rhombohedral InTiCl6 [No. 148] | HSE06 hybrid DFT | C33: 54.32 GPa | C44: 24.32 GPa | polycrystalline Poisson's ratio ν (Hill average): 0.164 | longitudinal wave speed cL in a polycrystal: 3.764 km s⁻¹ | transverse sound velocity vt of the polycrystalline aggregate: 2.385 km s⁻¹ | Debye temperature from elastic constants: 268.8 K
tetragonal AlRhMo2 [No. 123], in the Mo2RhCo lattice | HSE06 hybrid DFT | Debye temperature from elastic constants: 518.3 K
C16H11ClO [P1], +1% biaxial strain in the (001) plane | r2SCAN+D3(BJ) | unit-cell edge length a: 3.860 Å | b lattice parameter: 6.496 Å | lattice constant c: 11.97 Å | crystal density: 1.455 g/cm³ | average nearest-neighbor distance ⟨dNN⟩: 1.168 Å | minimum first-shell distance around Cl: 1.735 Å [observed: C16H11ClO (P1): a = 3.865, b = 6.523, c = 12.17 Å (single crystal, 100 K, single-crystal X-ray diffraction, on the paper's own axes)]
monoclinic PbSnGe6Se6Te2 [No. 6] | MACE-MPA-0 (machine-learned potential) | mean atomic volume: 27.6 A^3/atom
monoclinic In3AuPd [No. 10] | r2SCAN meta-GGA | mean atomic volume: 21.2 A^3/atom
V2Se3 [R-3c] | r2SCAN meta-GGA | mean atomic volume: 18.5 A^3/atom
Ge4SeTe3 [Pmc21], +3% biaxial strain in the (001) plane, other dimensions held | TM | computed Eg^dir: 0.638 eV
orthorhombic NiPdCo2Mn4 [No. 38] | r2SCAN meta-GGA | ΔEf: -0.26 eV per atom